DFT results

formula	symmetry	case	experiment	theory	result
F4 Ge1	I-43m, No. 217	at 6 gigapascals	-	PBEsol+D3	calculated E_g (direct) 4.855 eV
monoclinic Cu2GeS3	-	under biaxial strain of +1.5% in the (010) plane, other dimensions fixed	unstrained Cu2GeS3 (Cc): band gap 1.65 eV (powder, 295 K, quantum-efficiency edge)	DFT-HSE06	calculated E_g (direct) 1.239 eV; total energy per atom referenced to zero strain 4.399 meV atom⁻¹; average in-plane normal stress (+ tensile, − compressive) 2.426 GPa
perovskite MgGeO3	Pnma	-	MgGeO3 (Pbca): optical gap 5.68 eV (polycrystal, 295 K, diffuse reflectance)	SCAN+rVV10	calculated E_g (direct) 3.837 eV
Mg3NSb	Pm-3m	-	Mg3NSb (Pm-3m): smallest direct gap 1.3 eV (film, 295 K, optical absorption onset)	WC	calculated E_g (direct) 0.991 eV